Simulation summary

ordered Ge0.75Si0.25 (P3m1), substitutional aluminum impurity at the silicon site (site 1 of 2), site fraction 1/8; DFT-LDA (remark: doubtful: it includes the strain energy of another functional's geometry); substitution energy 0.27 eV
defect chalcopyrite ZnGa2Te4 (I-4), neutral Ga vacancy (site 2 of 2), 35-atom cell; vdW-DF-cx; net spin moment of the cell 1 μB; largest spin moment on one atom 0.395 μB
(100)-oriented monoclinic Ga2O3 surface, film thickness 6.1 Å; PET-OMat-S+D3(BJ) (machine-learned potential); surface energy 0.68 J/m2
TaSnSe4 (P2/m), isolated sheet, 2 layers thick; PBE+D3(BJ); cleavage energy 0.46 J/m2
(11-20)-oriented ordered PbSe0.5Te0.5 surface (R-3m), film thickness 8.9 Å; DFT (PBEsol); mean distance to the nearest neighbour 2.899 Å; distance between the film's outermost nuclei 6.899 Å; shortest distance between two atoms 2.852 Å
(010)-oriented PtPdSe4 surface (P21/c), film thickness 11.8 Å; DFT (PBEsol); ionization potential 4.60 eV
FeMoSi2, (001) film, about 9 Å thick (on the ordered crystal's own axes), with Ta for the outermost Mo; DFT (PBEsol); mean distance to the nearest neighbour 2.339 Å; height between the outermost atoms 7.982 Å; distance from a replaced site to the nearest atom of the rest of the film 2.445 Å
(11-20)-oriented AlB2-type ScB2 surface, film thickness 6.3 Å; DFT-LDA (remark: doubtful: it includes the strain energy of another functional's geometry); surface energy 3.65 J/m2
ZrSnS3Se (P3m1), neutral vacant sulfur site (site 2 of 3), 24-atom simulation cell; PBE+D3(BJ) (remark: doubtful: the moment doesn't fit the electron count, so bands are partly filled on this k-mesh); net spin moment of the cell 0.885 μB; largest spin moment on one atom 0.111 μB
(100)-oriented ordered Hf0.5Zr0.5O2 surface (Cmmm), film thickness 10.3 Å; DFT (PBE); surface energy 1.08 J/m2
PtNiSi2 (P4mm); revPBE; calculated band gap 0.00 eV
orthorhombic PtSi (Pnma); DFT (PBEsol); formation energy -0.73 eV/atom [expt.: formation enthalpy = -120 kJ/mol (298.15 K)]